Calculated properties

crystal	symmetry	method	remark	energy of formation [eV per atom]	measured
Fe2Co2Al	R-3m	RPA@PBEsol	doubtful: it includes the strain energy of another functional's geometry	-0.22	-
Sr₃V₂Se₇	I4/mmm, No. 139	GAM	-	-0.77	-
NbCr₆Mo	P4/mmm, No. 123	GGA-PBEsol	-	0.06	-
Fe4Pt3Pd	Pmmm	AM05	doubtful: it includes the strain energy of another functional's geometry	-0.15	-
CdSO₄	C2/c, No. 15	GGA-PBEsol	-	-1.41	CdSO4 (Pmn21): formation enthalpy = -1.5999 eV/atom (298 K)
Pt3Mg	I4/mmm	r²SCAN	-	-0.52	Pt3Mg (Pm-3m): formation enthalpy = -178 kJ/mol, or -0.4612 eV/atom (powder, 298 K, solution calorimetry in tin)
InGaB4	Immm	MS2	doubtful: it includes the strain energy of another functional's geometry	0.40	-
La₂HfScGa₄	P4/mmm, No. 123	GGA-PBEsol	-	-0.53	-